First-principles data

As1 Au1 In2 Te2 in I-4m2; r2SCAN+D4; volume: 31.4 Å³/atom
Mo5 Ti1 in P-3m1; EAM (force field); volume: 15.9 Å³/atom
Cl2 Co1 F4 Sn1 in P-1; r²SCAN (remark: doubtful: it relaxed to a cell whose proportions differ from the given one's by over 8%); volume: 18.3 Å³/atom
C11b MoGe2; rMS-RPBEl; volume: 15.0 Å³/atom; vs expt.: MoGe2 (Pnma): volume = 15.65 Å³/atom (diffraction)
Al2 Cu4 Ti1 Zn1 in P4/mmm; r2SCAN+SOC; volume: 13.1 Å³/atom
Ga1 Mg1 Y1 Zn2 in I-4m2; LDA; volume: 18.1 Å³/atom
ordered Cs0.4Na0.6H in C2/m; optB86b-vdW; volume: 20.3 Å³/atom
ordered Sn0.375Ge0.625 in P-4m2, under biaxial strain of -1.5% in the (110) plane; PBEsol; volume: 26.7 Å³/atom